3R-MoSe2 (space group R3m); rev-vdW-DF2; lowest optical phonon at the zone centre (negative if imaginary): 163.1 cm⁻¹
wurtzite zinc telluride (space group #186); LDA; volume: 27.9 Å³ per atom; vs measured: volume = 27.59 Å³/atom (diffraction)
ScPb2TaO6 (space group Amm2), +1.2% biaxial strain in the (010) plane; SevenNet-l3i5 (machine-learned potential); energy relative to the unstrained cell: 2.518 meV/atom; mean in-plane stress, positive in tension: 2.315 GPa
marcasite-type ruthenium ditelluride (space group #58), +3.6% axial strain in the [100] direction; PBE+rVV10L; volume: 23.5 Å³ per atom; vs measured: unstrained RuTe2 (Pnnm): volume = 22.66 Å³/atom (diffraction)
PbSrRu2O6 (space group #99); PBE; density of states within about 0.2 eV of the Fermi level: 0.532 states/eV per atom; spin polarisation near the Fermi level: 2.85 %
Cd3BeS2Se2 (space group Cmm2); PBEsol (remark: doubtful); mean electronic relative permittivity: 6.776; long-wavelength refractive index (mean over directions): 2.603
IrCuAl2 (space group #123); SevenNet-0 (machine-learned potential); volume: 13.7 Å³ per atom
Ni2Cu3Al3 (space group #12); EAM (force field) (remark: doubtful: it relaxed to a cell whose proportions differ from the given one's by over 8%; without LO-TO splitting); highest zone-center phonon: 308 cm⁻¹